crystal & symmetry & case & functional & remark & result & measured \\
\hline
Na2CuAs & Cmcm & +2% [001] uniaxial strain & r2SCAN & - & frequency of the lowest Γ-point optical mode (negative values denote imaginary frequencies) 91.38 cm⁻¹ & - \\
FrPtF6 & R-3m & +2% biaxial strain in the (0001) plane & PBEsol & without LO-TO splitting & highest-frequency Γ mode without LO–TO splitting 622 cm⁻¹ & - \\
D03 triiron silicide & - & -2.4% [001] uniaxial strain & PBEsol+DMFT & - & largest persistent d-electron local moment in the paramagnet 2.337 Bohr magnetons; largest equal-time local magnetic moment of any d shell 2.605 Bohr magnetons & - \\
PtPbSbO6 & P312 & - & MACE-MPA-0 (machine-learned potential) & - & frequency of the lowest Γ-point optical mode (negative values denote imaginary frequencies) 68.65 cm⁻¹ & - \\
NbCoPdSi2 & I-4m2 & - & r2SCAN & - & E_form -0.43 eV/atom & - \\
CaInAlS4 & Cmcm & - & PBEsol & - & Debye temperature ΘD from the average sound velocity 222.9 K & - \\
InAl2P3 & I-4m2 & - & HSE06 & - & computed band gap Eg 2.26 eV & - \\
niobium(IV) selenide & R-3m & - & HSEsol & - & computed band gap Eg 0.00 eV & NbSe2 (P63/mmc): band gap 0 eV (a metal, no gap) \\
SrNiAuZn & R3m & in the unit cell of SrNiCuZn & MACE-MPA-0 (machine-learned potential) & without LO-TO splitting & highest-frequency Γ mode without LO–TO splitting 222 cm⁻¹ & - \\
AgBaIrH6 & F-43m & - & PET-MAD-S 1.6 (machine-learned potential) & - & E_form -0.34 eV/atom & - \\
Na2Ag2Br3I & C2 & - & r2SCAN & - & directionally averaged hole effective mass (harmonic mean) 1.538 m0; max. Γ phonon freq. (computed cell) 181.0 cm⁻¹; mixing energy relative to Ag4Br3I and Na4Br3I in the I-42m structure 0.438 meV/atom & - \\
LaLuCu2O2Se2 & P4mm & - & TASK & - & computed minimum vertical band gap 2.207 eV & - \\
PdAuPtSn2 & P3m1 & - & LDA & - & electronic density of states near the Fermi level (within about 0.2 eV) 0.337 states/eV per atom & - \\
TaRuAgCu & Pmmm & - & r2SCAN & - & electronic density of states near the Fermi level (within about 0.2 eV) 0.712 states/eV per atom; mean magnitude of the group velocity on the Fermi surface 3.414 10⁵ m/s; intraband plasma frequency ωp (isotropic average) 4.613 eV; ρ × λ (directional average) 10.50 10⁻¹⁶ Ω m² & - \\
Ga2AlAsN2 & P3m1 & - & PBEsol & - & volume 14.2 A^3/atom & - \\
InGaAl4N3P3 & Cm & +1.5% [100] uniaxial strain & PBEsol & - & volume 15.8 A^3/atom & - \\